First-principles data

[PBEsol] molybdenum: lattice parameter along the a axis = 3.129 Å, volumetric mass density = 10.40 g cm⁻³, avg. NN distance rNN = 2.710 Å, mean nearest-neighbour (NN) distance of molybdenum for a coordination number of 8 = 2.710 Å [measured: a = 3.147 Å (bcc, high-purity compact metal), density = 10.22 g/cm³ (bcc, 293 K)]
[PET-OMAD-S (machine-learned potential)] polar lithium osmate: bulk modulus K = 157 GPa
[PBEsol] trigonal MgZnSSe (space group P3m1, No. 156), (0001) plane strained biaxially by -1%: mean atomic volume = 22.1 Å³ per atom
[PBEsol] B3 beryllium sulfide, +0.5% axial strain in the [110] direction: G_VRH = 66.04 GPa, Young's modulus (Voigt–Reuss–Hill average) = 161.3 GPa, strain energy per atom = 0.142 meV atom⁻¹, stress along the uniaxial loading direction (positive for tension) = 0.829 GPa, Voigt-Reuss-Hill Poisson ratio ν_VRH = 0.222
[r2SCAN] trigonal diniobium carbide (space group P-3m1, No. 164): room-temperature resistivity = 22.9 μΩ·cm [measured: Nb2C (hcp, P63/mmc): resistivity = 65 μΩ cm (298 K)]
[PBEsol+D3] cristobalite-like boron phosphate, +3% (100) biaxial strain, out-of-plane dimension fixed: hole effective mass (harmonic mean over directions) = 4.180 m_0, strain energy per atom = 12.00 meV atom⁻¹, avg. in-plane stress (+ = tension) = 6.163 GPa
[PBE] rhombohedral diyttrium carbide (space group R-3m, No. 166), +1.5% axial strain in the [0001] direction: mean atomic volume = 23.3 Å³ per atom [measured: unstrained Y2C (R-3m): volume = 22.71 Å³/atom (diffraction)]
[PBEsol+D3(BJ)] tetragonal beryllium oxide (space group P42/mnm, No. 136), strained +1.5% in shear between [100] and [001]: computed bandgap = 7.20 eV [measured: unstrained BeO (wurtzite, P63mc): band gap = 10.6 eV]